With PBEsol, we obtain for Ba3ZrTi2O9 (barium zirconium titanium oxide) [Pmm2, orthorhombic] (-2.4% strain applied along the [010] axis) a longest center-to-vertex distance in the Ti coordination polyhedron of 2.044 angstrom and an average lateral strain of 0.812 %.
Calculations on L10 PtV with PBEsol yield a crystallographic density Dx of 14.76 g/cm3, an average nearest-neighbor distance of 2.673 angstrom, an a-axis length of 2.673 angstrom, a c-axis lattice parameter of 3.875 angstrom and a mean V-site bond distance (CN = 12) of 2.695 angstrom. Experiment gives PtV (P4/mmm) a = 2.694, c = 3.88 Å (diffraction).
With PBEsol, we obtain for CuFeSeTe [Pmm2] a net magnetization of 0.77 μ_B/atom.
With PBEsol, we obtain for ZnAl2O4 [Fd-3m] (on the lattice of ZnGa2O4) a B0 of 134 GPa. In the lab, ZnAl2O4 (normal spinel, Fd-3m) shows a bulk modulus of 201.7 GPa (high-pressure powder X-ray diffraction).
Calculations on In4Se3S [Cm] (+3% biaxial strain in the (100) plane) with PBE+D3(BJ) yield a strain energy of 11.17 meV per atom and an average in-plane normal stress (+ tensile, − compressive) of 2.002 GPa.
With r2SCAN, we obtain for InGaPSb [R3m] a density of states within about 0.2 eV of the Fermi energy of 0.123 states/eV per atom.
Calculations on Pb3VO5 (lead vanadium oxide) [I4/mcm, tetragonal] with PBEsol (remark: doubtful) yield a density of states within about 0.4 eV of the Fermi energy of 0.225 states/eV per atom.
Calculations on B2 NiMn with AM05+SOC yield a net magnetization of 2.15 μ_B/atom.